Compound, Space group, Case, expt., Functional, Remark, ω_max(Γ) [cm^-1]
LaCu2Zn2, I4/mmm, +2% biaxial strain in the (110) plane, -, hybrid DFT (HSE06), without LO-TO splitting, 166
cesium hexafluoroaurate, R3̄m, -, "CsAuF6 (R-3): highest zone-centre phonon = 640 cm⁻¹ (powder, infrared absorption)", DFT (LDA), without LO-TO splitting, 631
Li₂YBiTe₄, P2/m, -, -, DFT (PBEsol), without LO-TO splitting, 218
AgBiF₄, I4₁/amd, "+2.4% biaxial strain in the (001) plane, other dimensions held", -, DFT (r2SCAN), without LO-TO splitting, 402